Within r2SCAN+U, CuFeO3 (R-3) is found to have a bulk elastic modulus of 207 GPa.
Ca2NbNdO6 (Pc) was studied in DFT-r2SCAN, where its bulk elastic modulus equals 141 GPa.
Within DFT-r2SCAN, C3Sn2Zr5 (R-3m) is found to have a bulk elastic modulus of 149 GPa.
TiZn2Zr (P4/mmm) was studied in DFT-r2SCAN, where its bulk elastic modulus equals 119 GPa.
HfIrZn (Cmcm) was studied in DFT-r2SCAN, where its bulk elastic modulus equals 181 GPa.
Within r2SCAN+rVV10, La2ZnPtO6 (P21/c) is found to have a bulk elastic modulus of 171 GPa.
FeNbTe3 (P21/m) was studied in DFT-r2SCAN, where its bulk elastic modulus equals 20 GPa.
Within DFT-r2SCAN, O11SrTa4 (P6322) is found to have a bulk elastic modulus of 188 GPa.
indium sulfide (I41md) was studied in r2SCAN+rVV10, where its bulk elastic modulus equals 21 GPa. In experiments on In2S3 (I41/amd), the bulk modulus is 63 GPa (powder, high-pressure X-ray diffraction).
Within DFT-r2SCAN, Cu4HgNd (F-43m) is found to have a bulk elastic modulus of 111 GPa.
Within DFT-r2SCAN, BiLa3Te2 (P-3m1) is found to have a bulk elastic modulus of 55 GPa.
Within r2SCAN+rVV10, CdP4 (P41212) is found to have a bulk elastic modulus of 69 GPa.